Computed values

According to r2SCAN, an As-on-Si substitution (As(Si)) (site 1 of 8) in HfW₂TiSi₄ in Pm (on 1 of 16 sublattice sites) has an a-axis length of 6.096 Å, a b-axis length of 4.048 Å, a lattice parameter c of 9.774 Å, a mean distance between the dopant and its 9 nearest neighbours of 2.657 Å and a change in average atomic volume of 0.659 %. At the r2SCAN level, MoRuNi in C2/m shows an a-axis length of 9.612 Å, a b-axis length of 2.763 Å, a lattice parameter c of 6.200 Å, a crystallographic density Dx of 10.64 g/cc, a mean nearest-neighbour distance of 2.569 Å and a conventional unit cell angle β of 104.2 degrees. At the LDA level, a Si-on-P substitution (Si(P)) (site 5 of 6) in beta-RuP₄ in P1̄ (4.17% Si substitution) shows an a-axis length of 4.664 Å, a b-axis length of 7.143 Å, a lattice parameter c of 7.456 Å, a mean distance between the dopant and its 4 nearest neighbours of 2.320 Å and a change in average atomic volume of 0.347 %. According to PBE, TiCoGe in P6̄2m has an a-axis length of 6.178 Å, a lattice parameter c of 3.756 Å, a crystallographic density Dx of 7.200 g/cc, a mean nearest-neighbour distance of 2.470 Å and an average distance d_avg from Ge to the 9 nearest atoms of 2.528 Å. Experimentally, it has a = 6.222, c = 3.727 Å (Fe2P type, hexagonal, X-ray diffraction). At the PBE+D3(BJ) level, HfSe₂ in P3̄m1 (-0.5% biaxial strain in the (0001) plane) shows an a-axis length of 3.697 Å and a lattice parameter c of 6.093 Å. When unstrained HfSe2 (1T, P-3m1) is measured, a = 3.76 Å (single crystal, 20 K, electron diffraction in EELS spectrometer). At the PBE level, Mg₂CdZnTe₄ in P1 shows an a-axis length of 8.748 Å, a b-axis length of 8.758 Å and a lattice parameter c of 9.121 Å. According to r2SCAN, MnP-type PdGe in Pnma has an a-axis length of 5.753 Å, a b-axis length of 3.578 Å, a lattice parameter c of 6.276 Å, a crystallographic density Dx of 9.205 g/cc, a mean nearest-neighbour distance of 2.493 Å and a minimum interatomic distance of 2.493 Å. In the lab, it shows a = 5.8, b = 3.5 Å (powder, X-ray diffraction, on the paper's own axes). At the PBE level, PdCoOSe in R3m shows an a-axis length of 3.172 Å, a lattice parameter c of 19.95 Å, a crystallographic density Dx of 7.460 g/cc, a mean nearest-neighbour distance of 2.080 Å and a minimum interatomic distance of 2.001 Å. According to r2SCAN, a Sb-on-Se substitution (Sb(Se)) in wurtzite CdSe in P6₃mc (25% Sb substitution) has an a-axis length of 4.309 Å, a lattice parameter c of 7.456 Å, a mean distance between the dopant and its 4 nearest neighbours of 2.827 Å and a change in average atomic volume of 3.542 %. According to PBE, fcc Sr has an a-axis length of 6.016 Å, a crystallographic density Dx of 2.674 g/cc, a mean nearest-neighbour distance of 4.254 Å and a minimum interatomic distance of 4.254 Å. Measurements on it find a = 6.085 Å (α, fcc) and a density of 2.6 g/cm³ (α, 300 K). According to PBE, AuCoAs₂ in P3̄m1 has an a-axis length of 3.846 Å and a lattice parameter c of 5.326 Å. At the PBE+D3(BJ) level, NbWSe₂Te₂ in P3m1 shows an a-axis length of 3.455 Å and a lattice parameter c of 13.10 Å. According to PBE, K₂PtBr₄ in P4/mmm (+2.4% biaxial strain in the (001) plane, indexed on the ordered cell) has an a-axis length of 7.679 Å and a lattice parameter c of 4.401 Å. As measured, unstrained K2PtBr4 (P4/mmm) has a = 7.35, c = 4.326 Å (cell quoted from ICSD 6063). According to PBEsol, a (10-11) film of ThCu2 (about 10 Å thick) has an a-axis length of 4.339 Å, a b-axis length of 10.15 Å, a mean nearest-neighbour distance of 2.614 Å and a z_max − z_min of the atomic positions of 7.670 Å. According to r2SCAN, a Ge-on-P substitution (Ge(P)) in hexagonal Na₃P (on 1 of 6 sublattice sites) has an a-axis length of 4.957 Å, a lattice parameter c of 8.896 Å, a mean distance between the dopant and its 11 nearest neighbours of 3.125 Å and a change in average atomic volume of 2.965 %. At the PBEsol level, Na3As in P63/mmc shows an a-axis length of 5.043 Å and a lattice parameter c of 8.981 Å. As measured, it has a = 5.088, c = 8.982 Å (Na3As type). At the LDA level, a Si-on-N substitution (Si(N)) (site 4 of 4) in In₃GaN₄ in Pm (6.25% Si substitution) shows an a-axis length of 5.639 Å, a b-axis length of 3.399 Å, a lattice parameter c of 6.072 Å, a mean distance between the dopant and its 4 nearest neighbours of 2.421 Å and a change in average atomic volume of 3.691 %. At the PBE level, a Bi-on-Te substitution (Bi(Te)) in Cd₃Se₂Te in P3m1 (on 1 of 4 sublattice sites) shows an a-axis length of 4.459 Å, a lattice parameter c of 11.16 Å, a mean distance between the dopant and its 4 nearest neighbours of 2.879 Å and a change in average atomic volume of 0.492 %. According to PBEsol, TiNbRu₂ in P4/mmm has an a-axis length of 4.373 Å, a lattice parameter c of 3.097 Å, a crystallographic density Dx of 9.614 g/cc, a mean nearest-neighbour distance of 2.679 Å and an average distance d_avg from Ru to the 8 nearest atoms of 2.679 Å. At the PBE level, Ca₃CTe in Pm3̄m shows an a-axis length of 5.033 Å. According to PBEsol, GeSi₃O₈ in Cmmm has an a-axis length of 6.010 Å, a b-axis length of 6.051 Å and a lattice parameter c of 5.493 Å. According to r2SCAN, 3C-AlN has an a-axis length of 4.367 Å. Experimentally, it has a = 4.38 Å (zincblende, metastable polytype). At the PBE level, a Si-on-Ga substitution (Si(Ga)) in GaAlNAs in Pmm2 (25% Si substitution) shows an a-axis length of 3.555 Å, a b-axis length of 3.723 Å, a lattice parameter c of 4.952 Å, a mean distance between the dopant and its 2 nearest neighbours of 1.817 Å and a change in average atomic volume of -1.179 %. At the PBEsol level, GeS in R3m shows an a-axis length of 3.759 Å and a lattice parameter c of 9.415 Å.